DFT results

Calculations on HB2O2 (space group I-42d) with DFT (PBE) yield an average volume per atom of 32.7 Å³ per atom.

With r²SCAN+rVV10, we obtain for At2ICl (space group No. 6) an average volume per atom of 41.0 Å³ per atom.

Calculations on CsNiCrF6 (space group No. 216) with DFT (PBE) yield an average volume per atom of 15.0 Å³ per atom.

Calculations on KLaMn4As4 (space group No. 123) with r2SCAN meta-GGA yield an average volume per atom of 22.1 Å³ per atom.

Calculations on Ca4MnO5 (space group No. 129) with r²SCAN+U yield an average volume per atom of 13.2 Å³ per atom.

Calculations on Nb2Tc (space group No. 139) with r2SCAN meta-GGA yield an average volume per atom of 16.7 Å³ per atom.

With HSE06 hybrid DFT, we obtain for Ba2BiTaO6 (space group No. 148) an average volume per atom of 15.7 Å³ per atom.

With r2SCAN meta-GGA, we obtain for rock-salt thallium monoiodide an average volume per atom of 43.8 Å³ per atom. When TlI (Pm-3m) is measured, the volume is 36.99 Å³/atom (diffraction).

With r²SCAN+rVV10, we obtain for KNaPbCl6 (space group No. 163) an average volume per atom of 29.8 Å³ per atom.

With DFT (PBE), we obtain for BaReN3 (space group No. 57) an average volume per atom of 17.8 Å³ per atom.

Calculations on ZrCoH3 (space group Cmcm) (no spin) with DFT (PBE) yield an average volume per atom of 7.9 Å³ per atom.

With r2SCAN meta-GGA, we obtain for KB2PO6 (space group No. 1) an average volume per atom of 10.4 Å³ per atom.

With r2SCAN meta-GGA, we obtain for GdMoO3 (space group No. 62) an average volume per atom of 12.4 Å³ per atom.

Calculations on La3RhAu5 (space group P-62m) with r2SCAN meta-GGA yield an average volume per atom of 24.0 Å³ per atom.

With r2SCAN meta-GGA, we obtain for ZrTiZn4 (space group No. 216) an average volume per atom of 15.7 Å³ per atom.

Calculations on Y4B7C9 (space group No. 6) with DFT (PBE) yield an average volume per atom of 10.4 Å³ per atom.

With r²SCAN+D4, we obtain for NbTeBr3 (space group P2/c) an average volume per atom of 30.6 Å³ per atom.

Calculations on Rb7V2F11 (space group I4/mmm) with r²SCAN+U yield an average volume per atom of 19.0 Å³ per atom.

Calculations on SrMgScF7 (space group Cmc21) with r²SCAN+rVV10 yield an average volume per atom of 14.1 Å³ per atom.

With r2SCAN meta-GGA, we obtain for NaCu2F6 (space group No. 15) an average volume per atom of 11.1 Å³ per atom.

With r2SCAN meta-GGA, we obtain for LaPd2O4 (space group No. 88) an average volume per atom of 13.0 Å³ per atom.

Calculations on RbTlCl2 (space group No. 225) with HSEsol yield an average volume per atom of 28.2 Å³ per atom.

Calculations on LiFeAs (space group P-62m) with r2SCAN meta-GGA yield an average volume per atom of 15.2 Å³ per atom. Experiment gives LiFeAs (P4/nmm) a volume of 14.94 Å³/atom (100 K, diffraction).

With r2SCAN meta-GGA, we obtain for Ca2Mg2Cu15 (space group No. 166) an average volume per atom of 14.2 Å³ per atom.

With r2SCAN meta-GGA, we obtain for Cs2AgAlC6 (space group Pmm2) an average volume per atom of 24.5 Å³ per atom.

Calculations on Fe6N (space group C2/m) with r2SCAN meta-GGA yield an average volume per atom of 11.1 Å³ per atom.

With r²SCAN+U, we obtain for La2NiFeO6 (space group R-3) an average volume per atom of 11.8 Å³ per atom.

Calculations on Th3NiAs6 (space group No. 129) with r2SCAN meta-GGA yield an average volume per atom of 22.4 Å³ per atom.

With r2SCAN meta-GGA, we obtain for LaEuY3N5 (space group No. 160) an average volume per atom of 15.7 Å³ per atom.

Calculations on Mg2NI (space group No. 122) with r2SCAN meta-GGA yield an average volume per atom of 21.5 Å³ per atom.

Calculations on Th2B3S2 (space group No. 139) with r2SCAN meta-GGA yield an average volume per atom of 17.2 Å³ per atom.

Calculations on CeNi3Cu2 (space group No. 191) with r2SCAN meta-GGA yield an average volume per atom of 14.1 Å³ per atom.